Calculated properties

Cu$_2$Al$_2$SeS$_3$ (C2, no. 5), uniaxial [010] strain of -1% / PBEsol (remark: without LO-TO splitting) / highest zone-center phonon: 432 cm-1
matlockite-type BaFBr (P4/nmm, no. 129) / HSE06 / volume: 25.6 Å³/atom [experiment: volume = 25.20 Å³/atom (diffraction)]
Cd$_3$Pb$_2$STe$_4$ (R3m, no. 160) / HSE06 / formation energy: -0.44 eV/atom
CuAgGa$_2$Br$_8$ (C2, no. 5) / PBEsol / static dielectric constant: 5.7
NaBeP (P-6m2) / PET-OMAD-S (machine-learned potential) / formation energy: -0.43 eV/atom
CoNiAl$_2$ (P4/mmm, no. 123), same cell size and shape as CoNiZn$_2$ / HSE06 / lowest optical phonon at the zone centre (negative if imaginary): 197.6 cm⁻¹
CSi7 (R3) / sX-LDA / computed band gap: 0.00 eV
ScGaTe$_3$ (Cmc2$_1$, no. 36) / r²SCAN+rVV10 / formation energy: -0.91 eV/atom
B3 MgTe / HSE06 / computed band gap: 3.25 eV [experiment: band gap = 3.4 eV (zincblende, direct, low temperature)]
RuCuAl (Fmmm) / BLYP / volume: 14.5 Å³/atom
Ba$_2$GaO$_3$Cl (P4/nmm, no. 129), same cell size and shape as Ba$_2$InO$_3$Cl / r²SCAN+D3(BJ) / lowest optical phonon at the zone centre (negative if imaginary): -154.4 cm⁻¹ / mean electronic relative permittivity: 3.970 / long-wavelength refractive index (mean over directions): 1.993 / birefringence (extraordinary less ordinary index): -0.115
Mg$_2$ZnO$_3$ (Cc, no. 9), under biaxial strain of +2.4% in the (001) plane, other dimensions fixed / r2SCAN / mean distance to the nearest neighbour: 1.995 Å / shortest distance from Zn to its first shell of neighbours: 2.009 Å / longest distance from Zn to its first shell of neighbours: 2.017 Å
Zn$_3$WN$_4$ (I$\bar{4}$2m, no. 121) / HISS / computed band gap: 4.00 eV [experiment: Zn3WN4 (Pmn21): band gap = 4.0 eV (powder, diffuse reflectance)]
TaZnGaMg (I-4m2) / PBEsol / elastic Debye temperature: 325.7 K
KAuBr2 (P63/mmc) / PBEsol / elastic constant C33: 21.02 GPa / elastic constant C44: 0.47 GPa / Poisson's ratio (Hill average): 0.434
TiAl6 (C2/m) / MACE-MPA-0 (machine-learned potential) / volume: 16.3 Å³/atom
Au$_5$Al (Cmmm, no. 65) / EAM (force field) (remark: without LO-TO splitting) / highest zone-center phonon: 210 cm-1
ScAgSi (P-6m2) / HSE06 / formation energy: -0.45 eV/atom
SnSi$_3$ (Imm2, no. 44), uniaxially strained by +1.6% along [001], zero transverse strain / r2SCAN (remark: without LO-TO splitting) / highest zone-center phonon: 461 cm-1
antiperovskite Sc3InN (Pm-3m), -1.2% uniaxial strain along [110] / HSE06 / density of states within about 0.2 eV of the Fermi level: 0.398 states/eV per atom / energy relative to the unstrained cell: 1.779 meV/atom / uniaxial stress, positive in tension: -2.741 GPa
POF (P1, no. 1) / rVV10 / highest zone-centre vibration of the computed cell: 871.6 cm⁻¹
Zn$_2$Al (P$\bar{3}$m1, no. 164) / PBEsol / computed band gap: 0.00 eV
Cr$_7$Ge (Pm$\bar{3}$, no. 200), +1% equibiaxial strain in (001) / optB86b-vdW / density of states within about 0.2 eV of the Fermi level: 0.949 states/eV per atom / energy relative to the unstrained cell: 3.559 meV/atom / mean in-plane stress, positive in tension: 4.785 GPa
Pt$_2$Si$_3$Ge (Pm, no. 6) / MACE-MPA-0 (machine-learned potential) / formation energy: -0.44 eV/atom
Ti$_4$NbCo$_3$ (P4/mmm, no. 123) / PBEsol / formation energy: -0.30 eV/atom
KRhO$_2$ (P$\bar{3}$m1, no. 164) / PBEsol / lowest optical phonon at the zone centre (negative if imaginary): 97.62 cm⁻¹ / mean electronic relative permittivity: 6.458 / long-wavelength refractive index (mean over directions): 2.541
RbGaSbH (P3m1, no. 156) / PBEsol (remark: without LO-TO splitting) / highest zone-center phonon: 1561 cm-1
GaAlAsSb (Pmc2$_1$, no. 26), +1% equibiaxial strain in (100) / LDA / energy relative to the unstrained cell: 2.142 meV/atom / mean in-plane stress, positive in tension: 1.335 GPa
Cs$_2$LiInF$_6$ (P$\bar{3}$m1, no. 164) / r2SCAN / lowest optical phonon at the zone centre (negative if imaginary): 44.20 cm⁻¹ / mean electronic relative permittivity: 2.185 / long-wavelength refractive index (mean over directions): 1.478 / birefringence (extraordinary less ordinary index): 0.010
MgAgBr$_3$ (R$\bar{3}$, no. 148) / PBEsol+D3(BJ) / electron effective mass: 0.29 m_e
Mo$_4$RuAlN$_2$ (P$\bar{6}$m2, no. 187) / HISS / density of states within about 0.2 eV of the Fermi level: 0.489 states/eV per atom
ScZr$_2$MgN (P4/mmm, no. 123), +2.4% equibiaxial strain in (001) / r2SCAN / strain normal to the (001) plane: -1.439 %